Computed values

Q: What does HISS give for a neutral Se-on-Pd antisite in a sheet of Pd2Se3 (periodic cell with 20 atoms)?
A: The electron affinity is 4.4 eV.

Q: What does r2SCAN+D3(BJ) give for a nanosheet of In2AlSe3 in P1 (2L)?
A: The electron affinity is 3.9 eV.

Task: estimate the HSEsol result for a (110) slab of InScY2N4 in Pmm2 (8.4 Å thick film).
Answer: electron affinity 2.7 eV

Q: What does HSE give for a (11-20) slab of Zn3MgSe3Te in P3m1 (6.2 Å thick film)?
A: The electron affinity is 3.2 eV.

Task: estimate the HSE result for a (010) slab of MgSbSe2I in C2/m (4.0 Å thick film).
Answer: electron affinity 3.6 eV

Task: estimate the GGA-PBEsol result for a (110) slab of HgAg2GeSe2Te2 in Fmm2 (6.1 Å thick film) (remark: doubtful: the cells may differ in a second way, such as a distortion that only some of them made, so their differences needn't come from the stated change).
Answer: electron affinity 4.4 eV

Q: What does DFT-LDA give for a sheet of Hf2TiS2Se4?
A: The electron affinity is 5.6 eV.

Task: estimate the r²SCAN result for a (001) slab of monoclinic cesium tin chloride in P21/c (23.0 Å thick film).
Answer: electron affinity 3.0 eV
In experiments on CsSnCl3 (Pm-3m), the electron affinity is 3.47 eV (film, IPES aligned with DFT DOS).

Q: What does rVV10 give for a nanosheet of HgCa2Br6 in C2/m (3L)?
A: The electron affinity is 5.4 eV.

Task: estimate the WC result for a nanosheet of SiAs (silicon arsenide).
Answer: electron affinity 3.8 eV

Task: estimate the HSE result for a (11-20) slab of KRb2At3 in P-3m1 (5.2 Å thick film).
Answer: electron affinity 1.9 eV

Q: What does rVV10 give for a nanosheet of TeSe2 in R-3m (3L)?
A: The electron affinity is 5.5 eV.

Q: What does r²SCAN give for a neutral S-on-Se antisite (next to 2 Hf and 1 Zr) in a sheet of ZrHf2S2Se4 (periodic cell with 27 atoms)?
A: The electron affinity is 5.1 eV.

Q: What does SCAN give for a (10-10) slab of Sc2Te3 (scandium(III) telluride) in R-3 (8.1 Å thick film)?
A: The electron affinity is 4.6 eV.

Task: estimate the DFT-LDA result for a (110) slab of MgC2 (magnesium acetylide) in P42/mnm (11.1 Å thick film).
Answer: electron affinity 4.2 eV

Task: estimate the AM05 result for the (001) surface of Ca2PN3 in Cmce (11.2 Å film).
Answer: electron affinity 1.1 eV

Q: What does GGA-PBEsol give for the (001) surface of Ca2SiO4 in C2/c (8.9 Å film)?
A: The electron affinity is 2.5 eV.

Q: What does r²SCAN give for the (110) surface of Sn5SSe4 in C2/m (7.9 Å film)?
A: The electron affinity is 3.8 eV.

Task: estimate the GGA-PBEsol result for a (010) slab of ZrMnSrN3 in P21/m (9.9 Å thick film) (remark: doubtful).
Answer: electron affinity 3.1 eV

Q: What does HSE give for a (010) slab of PdRa2O3 in Immm (8.2 Å thick film) (remark: doubtful: this k-mesh is coarse for a metal)?
A: The electron affinity is 1.9 eV.

Q: What does GGA-PBEsol give for a (100) slab of Na2CN2 (disodium cyanamide) in C2/m (7.1 Å thick film)?
A: The electron affinity is 1.8 eV.

Task: estimate the r²SCAN result for a thin film exposing the (100) face of HgCdS2 (around 10 Å thick, {110} surface in the parent cubic setting, substitutional Se on the outermost S sites).
Answer: electron affinity 4.5 eV

Q: What does r²SCAN give for a (11-20) slab of GdNaSe2 in R-3m (8.3 Å thick film)?
A: The electron affinity is 2.8 eV.

Task: estimate the HSE result for a (100) slab of HgTl2SiSe4 in I-42m (11.9 Å thick film).
Answer: electron affinity 4.2 eV